First-principles data

| crystal | space group | system | method | remark | result | experimental value |
|---|---|---|---|---|---|---|
| rhombohedral AlIn3AsSb3 | No. 160 | - | DFT (PBEsol) | - | elastic stiffness c44 18.17 GPa; ν (Hill average) 0.294; calculated Vickers hardness (empirical relation) 3.379 GPa; polycrystalline P-wave velocity 3.784 km/s; polycrystalline shear wave velocity 2.044 km/s; θ_D from elastic constants 215.2 K | - |
| cubic Co2VSi (cobalt vanadium silicide) | No. 225 | lattice fixed to that of Co2FeSi | DFT (PBE) | - | magnetic moment per atom 0.72 Bohr magnetons per atom | - |
| orthorhombic Ni3Ag3Sn2 intermetallic | No. 25 | - | DFT (PBEsol) | - | enthalpy of formation 0.02 eV atom⁻¹ | - |
| WCrO4 | Cmmm | +1.5% uniaxial strain along [001] | MACE-MPA-0 (machine-learned potential) | doubtful: it relaxed to a cell whose proportions differ from the given one's by over 8% | cell volume per atom 11.4 Å³/atom | - |
| trigonal ordered MoS1.5Se0.5 | No. 156 | - | PET-OMat-S (machine-learned potential) | doubtful: it includes the strain energy of another functional's geometry | enthalpy of formation -0.81 eV atom⁻¹ | - |
| hexagonal CdSiS2 | No. 187 | - | rev-vdW-DF2 | - | density 3.852 g/cc; average nearest-neighbor distance ⟨d_NN⟩ 2.378 Å; cell parameter a 4.094 Å; unit-cell edge length c 12.15 Å; average distance from the S site to the atoms in its nearest-neighbour shell 2.470 Å | - |
| monoclinic Sn3GeSi2N8 | No. 6 | uniaxial strain ε = +1% along [001] | PBEsol+D3 | - | electron band mass 0.24 m_e | - |
| rhombohedral diantimony tritelluride (Sb2Te3) | No. 166 | ε_biax = +2% in the (0001) plane | r²SCAN+D3(BJ) | - | cell volume per atom 33.2 Å³/atom | unstrained Sb2Te3 (R-3m): volume 31.24 Å³/atom (diffraction) |